Formula, Symmetry, System, Functional, Result, experiment
W3MoSe7Te, P3m1, "+3% uniaxial strain along [1-100], other dimensions held", GFN1-xTB (tight binding), energy difference ΔE with respect to the unstrained lattice 8.454 meV/atom; uniaxial stress σ (positive in tension) 4.523 GPa, -
GaAlSb2, P-4m2, -, PBEsol, lowest zone-center optical phonon frequency (negative if imaginary) 56.79 cm⁻¹, -
Ca4Fe9O17, C2, -, PBE+U, cell length a 10.55 angstrom; cell parameter along the b axis 6.074 angstrom; c-axis length 11.53 angstrom; conventional unit cell angle β 98.70 degrees, "a = 10.442, b = 6.024, c = 11.368 Å (powder X-ray diffraction, on the paper's own axes)"
TaW4Nb3, Cmmm, +2.25% [001]/[010] shear strain, r2SCAN, mean distance to the closest neighbouring atom 2.751 angstrom; d_min(Ta–first shell) 2.795 angstrom; longest Ta–neighbour distance in the first coordination sphere 3.368 angstrom, -